{"compound": "SrZr(BO3)2", "space_group": "#148", "method": "HSE06 hybrid DFT", "calculated band gap [eV]": 6.49}
{"compound": "KAg2PS4", "space_group": "I-42m", "method": "r2SCAN meta-GGA", "calculated band gap [eV]": 1.61, "experiment": "band gap = 2.92 eV (powder, optical absorption edge)"}
{"compound": "MgZnSn", "space_group": "#216", "method": "HSE06 hybrid DFT", "calculated band gap [eV]": 0.00}
{"compound": "In2MoO6", "space_group": "P42/mnm", "method": "HSE06 hybrid DFT", "calculated band gap [eV]": 2.33}
{"compound": "Ga2TeSe2", "space_group": "#9", "method": "HSE06 hybrid DFT", "calculated band gap [eV]": 1.13}
{"compound": "ordered Ga0.25Al1.75O3", "space_group": "#148", "method": "HSE06 hybrid DFT", "calculated band gap [eV]": 7.46}
{"compound": "Mg15GeSe8S8", "space_group": "Fmm2", "method": "r2SCANh", "calculated band gap [eV]": 2.52}
{"compound": "monoclinic aluminum niobate", "method": "r2SCAN+rVV10", "calculated band gap [eV]": 4.02}
{"compound": "BiSc4Se3", "space_group": "#47", "method": "DFT (PBEsol)", "calculated band gap [eV]": 0.00}
{"compound": "Fe2O(PO4)", "space_group": "#15", "method": "HSE06 hybrid DFT", "calculated band gap [eV]": 0.81}
{"compound": "BiInS2", "space_group": "R-3m", "method": "HSE06 hybrid DFT", "calculated band gap [eV]": 0.24}
{"compound": "BiSbOS2", "space_group": "#129", "method": "HSE06 hybrid DFT", "calculated band gap [eV]": 0.48}
{"compound": "Ca16OsSi7O32", "space_group": "#8", "method": "HSE06 hybrid DFT", "calculated band gap [eV]": 2.25}
{"compound": "K3Tl(TeO3)2", "space_group": "#143", "method": "HSE06 hybrid DFT", "calculated band gap [eV]": 3.88}
{"compound": "zinc thiogallate", "space_group": "#111", "method": "r2SCAN meta-GGA", "calculated band gap [eV]": 2.52}
{"compound": "Li3Cu13", "space_group": "Amm2", "method": "r2SCAN meta-GGA", "calculated band gap [eV]": 0.00}